Q: What does HISS give for Ir2Co3PtAl2 (Pmmm) (-0.5% isotropic strain within the (001) plane)?
A: The calculated VBM–CBM gap is 0.0 eV.

Task: estimate the HSE06 result for In3Al2PSb4 (C2) (+3% biaxial strain in the (001) plane).
Answer: calculated VBM–CBM gap 0.7 eV

Task: estimate the HISS result for V2CrMn (P4/mmm).
Answer: calculated VBM–CBM gap 0.0 eV

Q: What does HSE12s give for Cs2LiBiI6 (Fm-3m)?
A: The calculated VBM–CBM gap is 2.8 eV.

Task: estimate the HSE06 result for stillwellite-type SrBPO5 (P3221).
Answer: calculated VBM–CBM gap 7.5 eV

Q: What does r2SCAN give for LuVO3 perovskite?
A: The calculated VBM–CBM gap is 0.3 eV.

Q: What does HSE12+SOC give for WCu3Al2 (P6_3/mmc)?
A: The calculated VBM–CBM gap is 0.0 eV.

Task: estimate the r2SCAN result for GdCuOSe (P4/nmm).
Answer: calculated VBM–CBM gap 1.7 eV

Q: What does HSE06 give for lead orthogermanate (Pb2GeO4) (P2_1/c)?
A: The calculated VBM–CBM gap is 3.8 eV.

Task: estimate the WC result for RuNi2Si2 (I4/mmm).
Answer: calculated VBM–CBM gap 0.0 eV

Q: What does HSE06 give for cubic potassium germanium fluoride?
A: The calculated VBM–CBM gap is 8.8 eV.

Task: estimate the HSEsol result for Cr3GaC2 (P63/mmc) (+1% uniaxial strain along [11-20]).
Answer: calculated VBM–CBM gap 0.0 eV

Task: estimate the r2SCANh result for Ga2SnGeO7 (Cm).
Answer: calculated VBM–CBM gap 3.6 eV

Task: estimate the LDA result for Ca2V2N3 (C2/m) (using the Ca2Fe2N3 cell parameters).
Answer: calculated VBM–CBM gap 0.0 eV

Q: What does HSE06 give for Fe2KSe2 (I4/mmm)?
A: The calculated VBM–CBM gap is 0.0 eV.

Task: estimate the CAM-B3LYP result for SrCuSF (P4/nmm).
Answer: calculated VBM–CBM gap 5.8 eV
In the lab, SrCuSF (P4/nmm) shows a band gap of 3.1 eV.

Task: estimate the HSE06 result for Au2HgGeS3Se (Cm) (remark: doubtful: it relaxed to a cell whose proportions differ from the given one's by over 8%).
Answer: calculated VBM–CBM gap 1.4 eV

Q: What does HSE06 give for KGdTe2 (R-3m) (+1.5% uniaxial deformation along [1-100])?
A: The calculated VBM–CBM gap is 1.7 eV.

Task: estimate the v2-sregTM result for Sc6RuSe2 (P-62m) (3 GPa).
Answer: calculated VBM–CBM gap 0.0 eV

Q: What does optB88-vdW give for Ta5Nb4 (Fmmm) (-0.75% uniaxial deformation along [010])?
A: The calculated VBM–CBM gap is 0.0 eV.

Q: What does r2SCAN give for AlGeTaO6 (P4_2nm) (+2% uniaxial deformation along [001])?
A: The calculated VBM–CBM gap is 2.4 eV.

Q: What does HSE06 give for Au2CdGeS4 (Pmn2_1) (+1.6% isotropic strain within the (100) plane)?
A: The calculated VBM–CBM gap is 2.1 eV.

Task: estimate the HSE06 result for manganese aluminum (MnAl) (P4/mmm) (120° spin spiral).
Answer: calculated VBM–CBM gap 0.0 eV

Task: estimate the HSEsol result for CeBiTe (P4/nmm).
Answer: calculated VBM–CBM gap 0.0 eV

Task: estimate the HSE06 result for YNiAl4Ga2 (R-3m).
Answer: calculated VBM–CBM gap 0.0 eV

Task: estimate the LDA result for Pb2CoTeO6 (R-3) (+3.6% uniaxial strain along [0001]).
Answer: calculated VBM–CBM gap 0.0 eV

Task: estimate the HSEsol+SOC result for Sc4CdCu2Zn (R-3m) (+1.5% equibiaxial strain in (0001), other strain components zero).
Answer: calculated VBM–CBM gap 0.0 eV

Task: estimate the HISS result for In5Ga3As8 (C2/m) (using the In5Ga3Sb8 cell parameters).
Answer: calculated VBM–CBM gap 0.0 eV

Q: What does TM give for CrHgO2 (R-3m)?
A: The calculated VBM–CBM gap is 0.0 eV.

Q: What does HSE06 give for Ga2GeO5 (Cmcm)?
A: The calculated VBM–CBM gap is 4.5 eV.

Q: What does LDA give for LuAuO2 (R-3m)?
A: The calculated VBM–CBM gap is 2.2 eV.

Q: What does v2-sregTM give for carbon dioxide-I?
A: The calculated VBM–CBM gap is 6.8 eV.